| crystal | symmetry | system | experiment | theory | cell volume per atom [Å3/atom] |
|---|---|---|---|---|---|
| KFeNiF5 | Imma, #74 | - | - | PBE+U | 15.6 |
| NbWSe4 | P-6m2, #187 | - | - | r2SCAN+rVV10 | 21.4 |
| Cu2NiSnSe4 | I-4, #82 | +1.5% biaxial strain in the (110) plane | - | GGA-PBEsol | 21.7 |
| Cs3TaO8 | I-42m | -1.5% biaxial strain in the (110) plane | - | r²SCAN | 18.8 |
| ordered AgCaSb0.5As0.5 | Pmm2, #25 | - | - | GGA-PBE | 25.3 |
| chalcopyrite CuGaS2 | - | +1.2% biaxial strain in the (100) plane | unstrained CuGaS2 (I-42d): volume 18.75 Å³/atom (diffraction) | GGA-PBEsol | 18.8 |
| ordered InP0.5As0.5 | R3m, #160 | +2.4% biaxial strain in the (0001) plane | - | GFN1-xTB (tight binding) | 28.0 |
| Ca2AuGaO4 | P4/mmm | - | - | GGA-PBE | 13.7 |